Simulation summary

| Crystal | Space group | Case | Theory | Volume [Å³ per atom] | measured |
|---|---|---|---|---|---|
| hcp Y | P63/mmc | at 1 GPa | PBE | 32.0 | Y (P63/mmc) at ambient pressure: volume 33.18 Å³/atom (diffraction) |
| RuSe2 | P42/mnm | - | r²SCAN+D3(BJ) | 20.0 | RuSe2 (Pa-3): volume 17.41 Å³/atom (diffraction) |
| LaNiBN | P4/nmm | - | r2SCAN | 13.0 | volume 13.29 Å³/atom (diffraction) |
| CaZn2As2 | P-3m1 | - | r2SCAN | 20.8 | volume 21.03 Å³/atom (diffraction) |
| C15 LaNi2 | Fd-3m | - | PBEsol | 15.8 | volume 15.86 Å³/atom (diffraction) |
| CrB-type CaSi | Cmcm | - | PET-OMat-S (machine-learned potential) | 23.8 | volume 24.22 Å³/atom (diffraction) |
| rock-salt LaP | Fm-3m | - | LDA | 26.2 | volume 27.34 Å³/atom (diffraction) |
| CdCl2 | R-3m | at 3 GPa | PBE+D3(BJ) | 22.8 | CdCl2 (R-3m) at ambient pressure: volume 24.94 Å³/atom (diffraction) |
| Al4SbAs3 | P-43m | - | LDA | 23.8 | - |
| KNaTe | P4/nmm | - | LDA | 32.2 | KNaTe (Pnma): volume 33.78 Å³/atom (diffraction) |
| HfTaNbC3 | I4mm | - | PET-OMAD-S (machine-learned potential) | 11.3 | - |
| wurtzite SiC | - | under biaxial strain of +3% in the (0001) plane | PET-MAD-S 1.6 (machine-learned potential) | 10.9 | unstrained SiC (P63mc): volume 10.34 Å³/atom (diffraction) |
| TaVMoC2 | R3m | - | AM05 | 11.2 | - |
| GaAl2AsP2 | P3m1 | - | WC | 21.5 | - |
| hexagonal-diamond Ge | P63/mmc | - | Tersoff (force field) | 22.6 | Ge (Fd-3m): volume 22.64 Å³/atom (298 K, diffraction) |
| Sc4CuAu3 | Im-3m | - | PBEsol | 18.3 | - |
| WSi | Pm-3m | - | PET-MAD-S 1.6 (machine-learned potential) | 14.0 | - |
| cubic ScN | - | at 2 GPa | r2SCAN | 11.3 | ScN (Fm-3m) at ambient pressure: volume 10.94 Å³/atom (diffraction) |
| MgZnO2 | P-4m2 | under biaxial strain of +1.6% in the (100) plane | PBE | 12.5 | - |
| B1 LaSe | - | under biaxial strain of +1% in the (001) plane | PBE | 29.0 | unstrained LaSe (Fm-3m): volume 27.65 Å³/atom (diffraction) |
| CaCl2-type CaBr2 | - | - | PBEsol | 31.9 | volume 32.74 Å³/atom (diffraction) |
| Mg3ZnO4 | I4/mmm | under biaxial strain of +2.4% in the (001) plane | PET-OMAD-S+D3(BJ) (machine-learned potential) | 9.5 | - |
| MgZn2SSe2 | I-4m2 | - | optB88-vdW | 23.1 | - |
| Ga3Pt | Pm-3n | - | PET-OMAD-S (machine-learned potential) | 15.5 | - |